Computed values

At the LDA level, intermetallic CaMgGa2Al (space group #22) shows an atomic volume of 20.0 Å3/atom.
At the PBEsol level, ferroelectric LiTaO3 (space group R3c) (-1.5% uniaxial strain along [0001]) shows an atomic volume of 10.4 Å3/atom. When unstrained LiTaO3 (R3c) is measured, the volume is 10.56 Å³/atom (diffraction).
At the MEAM (force field) level, intermetallic Pt3Cu2 (space group #166) (at 4 gigapascals) shows an atomic volume of 13.8 Å3/atom.
At the PBEsol level, LaFeGe3 (lanthanum iron germanide) (space group #107) (-2.25% isotropic strain within the (001) plane) shows an atomic volume of 17.8 Å3/atom. In the lab, unstrained LaFeGe3 (I4mm) shows a volume of 19.01 Å³/atom (295 K, diffraction).
According to PBEsol, Ba2PbSrO4 (barium lead strontium oxide) (space group #65) has an atomic volume of 18.9 Å3/atom.
At the PBEsol level, Eu4CdSTe4 (space group R3m) shows an atomic volume of 29.7 Å3/atom.
At the r²SCAN+rVV10 level, KLuTe2 (space group R-3m) shows an atomic volume of 33.7 Å3/atom.
According to TM, Sr3AlO (strontium aluminum oxide) (space group #221) has an atomic volume of 27.3 Å3/atom.
At the r2SCAN level, alpha-vanadia (+3% strain applied along the [010] axis) shows an atomic volume of 12.7 Å3/atom. In the lab, unstrained V2O5 (Pmmn) shows a volume of 12.80 Å³/atom (292 K, diffraction).
At the LDA level, La3ScO (lanthanum scandium oxide) (space group #221) shows an atomic volume of 24.7 Å3/atom.
According to MACE-MPA-0 (machine-learned potential), PbSn4S5 (lead tin sulfide) (space group #166) has an atomic volume of 25.5 Å3/atom.
According to SCAN+rVV10, SrCuAl3 (space group Fmm2) has an atomic volume of 19.9 Å3/atom.